First-principles data

VOBr (vanadium(III) oxide bromide), two-dimensional structure; DFT-PBEsol; WF 4.93 eV
TaNb2C3 [Immm], +2% biaxial strain in the (001) plane, other dimensions held; DFT-r2SCAN; minimum optical phonon frequency ω_min at the Γ point (imaginary modes negative) 112.9 1/cm
Na3PAs2I2 [Fmm2]; PBE+D4 (remark: doubtful); electron effective mass 1.36 m₀
GeSi3O8 [C2/m, no. 12], at a pressure of 6 GPa; GW (G0W0 from PBE); calculated bandgap 6.94 eV
CoNi2Si6 [P-3m1, no. 164]; DFT-PBE (remark: doubtful: it includes the strain energy of another functional's geometry); ΔEf -0.39 eV atom⁻¹
chalcopyrite cadmium silicon diarsenide [I-42d, no. 122]; DFT-PBEsol; density ρ 5.067 g cm⁻³; average nearest-neighbor distance 2.435 Å; a-axis length 5.886 Å; c-axis length 10.98 Å; mean Si-site bond distance (CN = 4) 2.371 Å [measured: density 5.117 g/cm³ (chalcopyrite, X-ray), a = 5.885, c = 10.881 Å (experimental value quoted from earlier work)]
K6SbBi [P-6m2]; DFT-r2SCAN (remark: doubtful: it includes the strain energy of another functional's geometry); ΔEf -0.53 eV atom⁻¹
rutile TiO2 [P42/mnm], +2.4% biaxial strain in the (110) plane, other dimensions held; HSEsol; calculated lowest direct band-gap energy E_dir 3.137 eV [measured: unstrained TiO2 (rutile, P42/mnm): smallest direct gap 3.2 eV]
Pt4S3Se3Te2 [P3m1]; rVV10; density of states within about 0.4 eV of the Fermi energy 0.580 states/eV per atom
Sc4HfZrO10 [Amm2, no. 38], -1% isotropic strain within the (001) plane; DFT-PBEsol (remark: doubtful: the differences between the cells may be largely numerical noise or rounding); electron effective mass 2.32 m₀
Ba2Pt5Pd5 [Cmmm, no. 65]; PET-OMat-S (machine-learned potential); B0 123 GPa
Ga3O4 [Fd-3m], +1.6% uniaxial strain along [001]; DFT-r2SCAN; density of states within about 0.4 eV of the Fermi energy 0.204 states/eV per atom; E(ε) − E(0) 1.201 meV atom⁻¹; uniaxial stress (+ tensile, − compressive) 2.208 GPa